r²SCAN predicts that AgGaOS (space group P21/c) has a V/N of 18 Å3/atom.
HSE03+SOC gives PtO2F (space group #20) (remark: doubtful: it relaxed to a cell whose proportions differ from the given one's by over 8%) a V/N of 18 Å3/atom.
GGA-PBEsol gives CoTa (space group #129) (remark: doubtful: it relaxed to a cell whose proportions differ from the given one's by over 8%) a V/N of 14 Å3/atom.
GGA-PBEsol gives Al5Ni2RhRu2 (space group #166) a V/N of 13 Å3/atom.
optB88-vdW gives Ti2FeS4 (space group #227) (under 2 GPa) a V/N of 18 Å3/atom.
rev-vdW-DF2 predicts that Sn2MoS2Se4 (space group #156) (under 6 GPa) has a V/N of 21 Å3/atom.
LDA gives ZrCuP2 (space group #129) (under 3 GPa) a V/N of 14 Å3/atom.
PET-OMat-S+D3(BJ) (machine-learned potential) gives C17H22O5S (space group P1) (at 6 GPa) a V/N of 7 Å3/atom. When C17H22O5S (P1) at ambient pressure is measured, the volume is 9.11 Å³/atom (100 K, diffraction).
PET-OMAD-S (machine-learned potential) predicts that Zn4Sc3Si4 (space group #71) has a V/N of 16 Å3/atom.
r²SCAN predicts that PuSi (space group #62) has a V/N of 22 Å3/atom. In the lab, it shows a volume of 21.85 Å³/atom (diffraction).
GGA-PBEsol predicts that hexagonal Mn5Ge3 (-2.4% (0001) biaxial strain) has a V/N of 13 Å3/atom.
PET-OMat-S+D3(BJ) (machine-learned potential) gives LiVPtZn (space group F-43m) a V/N of 13 Å3/atom.
r²SCAN gives cubic Laves phase Cr2Nb (+2% [110] uniaxial strain) a V/N of 14 Å3/atom. Measurements on unstrained Cr2Nb (Fd-3m) find a volume of 14.13 Å³/atom (diffraction).
GGA-PBEsol predicts that Pt2Si3 (space group #194) (+1% [11-20] uniaxial strain) has a V/N of 16 Å3/atom.
vdW-DF-cx predicts that Al3Zn3Ag2 (space group #155) has a V/N of 16 Å3/atom.
HSE06+D3 predicts that C18H24N2O4 (space group #2) has a V/N of 9 Å3/atom. Measurements on it find a volume of 9.02 Å³/atom (93 K, diffraction).
GGA-PBEsol predicts that La4GeZrO10 (space group #38) has a V/N of 17 Å3/atom.
r²SCAN predicts that MnTi2CrZr2 (space group #63) has a V/N of 17 Å3/atom.
PET-OMAD-S (machine-learned potential) gives B2Al3InN6 (space group #1) a V/N of 9 Å3/atom.
r²SCAN predicts that GaAlZnLaGe (space group #99) has a V/N of 20 Å3/atom.
r²SCAN predicts that Mn2N (space group P42/mnm) has a V/N of 11 Å3/atom.
GGA-PBEsol gives Al3InSbAs3 (space group #156) a V/N of 26 Å3/atom.
GGA-PBEsol predicts that trigonal BaSi2 (-1.5% (11-20) biaxial strain) has a V/N of 24 Å3/atom. Experiment gives unstrained BaSi2 (P-3m1) a volume of 25.20 Å³/atom (diffraction).
PET-OMat-S (machine-learned potential) gives Ga4AuAgPt2 (space group #6) a V/N of 17 Å3/atom.
PET-OMAD-S (machine-learned potential) predicts that ZnLiSeH (space group #166) has a V/N of 16 Å3/atom.
rev-vdW-DF2 gives Sb2O3 (space group #11) a V/N of 17 Å3/atom. Measurements on Sb2O3 (Fd-3m) find a volume of 17.10 Å³/atom (diffraction).
GGA-PBEsol gives Mo3C2 (space group P4/mbm) a V/N of 11 Å3/atom.
HSE gives MgHg2Zn3Te6 (space group P3m1) (-2.4% biaxial strain in the (10-10) plane) a V/N of 31 Å3/atom.
GGA-PBEsol predicts that YCoGe (space group P63/mmc) has a V/N of 17 Å3/atom.
LDA gives OsO2F4 (space group #169) (+1% (0001) biaxial strain) a V/N of 12 Å3/atom.
MACE-MPA-0 (machine-learned potential) gives MnK2Cl4Br2 (space group #139) a V/N of 29 Å3/atom.
SevenNet-0 (machine-learned potential) gives HfCaO3 (space group #194) a V/N of 14 Å3/atom.